[PBE0@PBE] SrAl2SnO6 (space group I-42m): calculated direct band gap = 3.135 eV
[GFN1-xTB (tight binding)] ε-CoSi, +1% uniaxial strain along [001]: cell volume per atom = 12 Å^3/atom
[CHGNet 0.3.0 (machine-learned potential)] In4AlBN6 (space group P3m1, #156), at 8 GPa: cell volume per atom = 13 Å^3/atom
[GGA-PBE] elpasolite Cs2LiYCl6 (space group Fm-3m), -1.6% uniaxial strain along [001]: min. optical phonon freq. at Γ (imag. as negative) = 39.30 cm-1, mean high-frequency relative permittivity = 2.883, static refractive index n(0) averaged over directions = 1.698, birefringence n∥ − n⊥ relative to the optic axis = 0.000 [expt.: unstrained Cs2LiYCl6 (Fm-3m): refractive index = 1.81 (at 305 nm)]
[r²SCAN] RuCu9Al2 (space group P-3m1, #164), at 5 GPa: cell volume per atom = 12 Å^3/atom
[GGA-PBE] NdRu3Si2 (space group P6/mmm, #191): electronic DOS in a window of about ±0.2 eV centered on the Fermi energy = 1.008 states/eV per atom
[GGA-PBE] Hf2Zr2CN3 (space group Imm2) (remark: doubtful: it includes the strain energy of another functional's geometry): formation enthalpy = -1.6 eV/atom
[r²SCAN] GaAlS3 (space group Cc), +1.5% biaxial strain in the (001) plane, other dimensions held: calculated VBM–CBM gap = 2.7 eV
[GW (G0W0@PBE)] cubic SrTiO3: calculated VBM–CBM gap = 3.4 eV [expt.: band gap = 3.2 eV (powder, photoelectrochemical photocurrent spectrum)]
[GGA-PBE] TmNi2B2C (space group I4/mmm, #139), +4.5% shear strain between [001] and [100]: electronic DOS in a window of about ±0.2 eV centered on the Fermi energy = 1.362 states/eV per atom, electron spin polarization in an energy window around EF = -77.69 %, maximum spin magnetic moment on a single atom = 1.422 Bohr magnetons, strain energy = 4.229 meV atom⁻¹, shear stress = 2.769 GPa
[MACE-MPA-0 (machine-learned potential)] TaSbS5 (space group I4mm, #107) (remark: without LO-TO splitting): highest phonon wavenumber at q = 0 (without LO–TO splitting) = 443 cm-1
[GGA-PBE] GaBO3 (space group R-3c), on the lattice of AlBO3 (remark: doubtful): orientationally averaged effective hole mass (harmonic average) = 1.429 m0
[GGA-PBE] CrBr3, sheet, +1.5% biaxial strain in its plane: electron affinity χ = 4.9 eV
[GGA-PBE] LaYH6O6 (space group P-6, #174): orientationally averaged effective hole mass (harmonic average) = 1.038 m0
[GGA-PBEsol] Pb2SiC (space group Cm, #8): formation enthalpy = 0.7 eV/atom
[PBE0@PBE] LiNaO (space group P4/nmm), -1.6% biaxial strain in the (001) plane: calculated direct band gap = 5.856 eV